Crystal, Space group, System, Theory, Remark, Result, measured
zirconium rhenium silicide ZrReSi, No. 189, at 3 GPa, PBE, -, N(E) within ~0.2 eV of E_F 0.270 states/eV per atom, -
ZrSiO4, F-43m, -, GW (G0W0 from PBEsol), -, theoretical E_gap 7.2 eV, ZrSiO4 (phase not stated): band gap = 6.5 eV
WC-type NbN, -, -, revPBE, -, formation enthalpy -1.0 eV/atom, NbN (phase not stated): formation enthalpy = -59 kcal/mol (298 K)
ordered Ba₀.₅Sr₀.₅HfO₃, No. 121, -, HSE06@PBE, -, theoretical E_gap 5.7 eV, -
vanadium molybdenum nitride VMoN₂, No. 164, +1% uniaxial strain along [0001], r²SCAN, -, length of lattice vector a 2.798 angstrom; lattice parameter c 5.523 angstrom; mass per unit volume 7.755 g/cc; average distance from each atom to its closest neighbor 2.096 angstrom; distance from vanadium to the closest atom in its first coordination shell 2.066 angstrom; longest center-to-vertex distance in the V coordination polyhedron 2.066 angstrom, -
barium titanium tin oxide Ba₂TiSnO₆, No. 225, +1.5% biaxial strain in the (110) plane, PBE, -, lowest q = 0 optical phonon frequency ν_opt (minus sign if imaginary) 104.9 cm-1; mean high-frequency relative permittivity 5.395; directionally averaged long-wavelength refractive index 2.323, -
LaSc2LuO6, R3, on the lattice of LaSc2BiO6, MACE-MPA-0+D3(BJ) (machine-learned potential), without LO-TO splitting, top zone-centre optical mode 585 cm-1, -
ordered In₀.₅Al₀.₅As₀.₅Sb₀.₅, No. 156, -, r²SCAN, without LO-TO splitting, top zone-centre optical mode 309 cm-1, -
tungsten niobium telluride WNbTe₄, No. 11, -, PBE+D3(BJ), -, theoretical E_gap 0.0 eV, -
NiAs-type CuSn, No. 194, -, r²SCAN, -, lowest q = 0 optical phonon frequency ν_opt (minus sign if imaginary) 109.3 cm-1, -
MgZn₁₃ intermetallic, No. 226, -, RPBE, -, N(E) within ~0.4 eV of E_F 0.161 states/eV per atom, -
Mg2SSe, P3m1, -, PBE, -, bulk elastic modulus 50 GPa, -
Fe₂CoAl intermetallic, No. 123, +3% shear strain between [110] and [001], EAM (force field), doubtful: it relaxed to a cell whose proportions differ from the given one's by over 8%, ΔE vs. the undeformed cell 3.182 meV per atom; shearing stress (τ) 2.727 GPa, -
ordered ScIn₀.₅Ga₀.₅O₃, No. 8, -, SevenNet-0+D3(BJ) (machine-learned potential), without LO-TO splitting, top zone-centre optical mode 676 cm-1, -
chromium oxide Cr₂O₃, No. 167, -2.25% uniaxial strain along [0001], LDA, -, highest spin magnetic moment among all atomic sites 2.703 Bohr magnetons, "unstrained Cr2O3 (R-3c): ordered moment = 2.8 μB (for Cr, 4.2 K)"
LuScO3, P3m1, -, LDA, -, lowest q = 0 optical phonon frequency ν_opt (minus sign if imaginary) 156.4 cm-1, -
ordered W₀.₇₅Mo₀.₂₅S₂, No. 187, -3% biaxial strain in the (0001) plane, PBE0@PBE, -, theoretical E_gap 2.0 eV, "W0.75Mo0.25S2 (alloy, P63/mmc): band gap = 2.27 eV (1 layer, 300 K, scanning tunnelling spectroscopy)"
lead zinc telluride PbZnTe₂, No. 166, at 2 GPa, PET-OMat-S (machine-learned potential), -, atomic volume 28 Å^3/atom, -
SnSe, P63/mmc, -, MACE-MPA-0 (machine-learned potential), -, atomic volume 28 Å^3/atom, SnSe (Fm-3m): volume = 27.27 Å³/atom (diffraction)
zirconium tantalum niobium nitride ZrTaNb₄N₆, No. 156, -, PET-OMat-S (machine-learned potential), -, G_VRH 89.43 GPa; Hill-averaged Young's modulus 240.7 GPa; second-order elastic constant C11 360.7 GPa; second-order elastic constant C12 188.0 GPa; second-order elastic constant C13 225.9 GPa; second-order elastic constant C33 343.7 GPa, -
Fe4Co3Pd, P4/mmm, -, MACE-MPA-0 (machine-learned potential), -, second-order elastic constant C44 118.0 GPa, -
ordered Cd₀.₅Hg₀.₅S, No. 187, -, rev-vdW-DF2, -, mass per unit volume 5.524 g/cc; average distance from each atom to its closest neighbor 2.494 angstrom; length of lattice vector a 4.227 angstrom; lattice parameter c 14.65 angstrom; ⟨d⟩ from the Hg site to its 4 NNs 2.641 angstrom, -
KLiH2Te2, Pm, +0.8% uniaxial strain along [001], HSE06@PBE, -, theoretical minimum vertical band gap 3.120 eV, -
tantalum niobium nitride TaNb₂N₃, No. 187, +0.75% biaxial strain in the (0001) plane, PET-OMat-S (machine-learned potential), -, ΔE vs. the undeformed cell 2.776 meV per atom; average in-plane stress (σ_xx + σ_yy)/2 (tensile > 0) 5.282 GPa, -